NiPd₄Al (Cmmm, #65) was studied in r2SCAN, where its heat of formation equals -0.44 eV/atom. Within r2SCAN, the (20-1) surface of La6CoIn2 (C2/m) (remark: on (20−1), next to In and La) is found to have a dissociation barrier of adsorbed H₂ (r2SCAN) of 0.03 eV, a r2SCAN energy of H₂ fragments coadsorbed on neighboring sites of -0.97 eV and a transition-state (TS) energy for H₂ splitting at the r2SCAN level of -0.17 eV. Ag₂SeO₄ (Fddd, #70) was studied in HSEsol, where its V/N equals 14.5 Å³/atom. When Ag2SeO4 (Fddd) is measured, the volume is 14.60 Å³/atom (diffraction). SmPtGa4 (Cmcm) was studied in r2SCAN, where its heat of formation equals -0.73 eV/atom. La₃Co (Pnma, #62) was studied in PBEsol, where its heat of formation equals -0.09 eV/atom. Sc₆SiS₄ (C2/m, #12) was studied in r2SCAN, where its ⟨γ⟩_Wulff equals 0.763 J/m^2, its dominant facet family's share of the equilibrium crystal shape (ECS) area equals 66 %, its flatness of the equilibrium crystal habit equals 1.04, its equilibrium crystal shape (ECS) elongation equals 1.01, its Wadell sphericity of the Wulff polyhedron equals 0.81 and its E_f of a 5 nm nanoparticle equals -1.556 eV/atom. NdSbO₄ (P2₁/c, #14) was studied in r2SCAN, where its single-particle level of the hole polaron measured from the VBM equals 1.79 eV and its stabilisation energy of the self-trapped hole relative to the delocalised hole equals 0.673 eV. a ScSnO₂(0001) slab (R3̄m, #166) was studied in r2SCAN, where its vacuum work function equals 2.98 eV. Within r2SCAN, ZnO (temperature: 300, carriers: electrons, doping: 19) is found to have an AMSET peak σS² along the most favourable axis divided by σS² along the least favourable axis at equal n-type doping and 300 K of 1.0, a maximum n-type thermoelectric figure of merit at 300 K for an assumed κL of 0.10, an electron DP constant of 3.8 eV, an ε_inf specified in the AMSET settings of 4.4, a static permittivity entered in the AMSET transport calculation of 9.1 and an effective polar optical phonon energy ħω_po of 70 meV. Within r2SCAN, an YInSe₃(100) slab (Pnma, #62) is found to have a semilocal ionization energy of 5.94 eV and a semilocal EA of 5.07 eV. Sr2Rh2Sb (C2/c) was studied in r²SCAN+rVV10, where its magnetic moment per atom equals 0.00 μ_B/atom. Within r2SCAN, a VNi₁₅Sn₄(001) slab (P4/mmm, #123) (no spin) is found to have a specific surface energy of 1.87 J/m^2.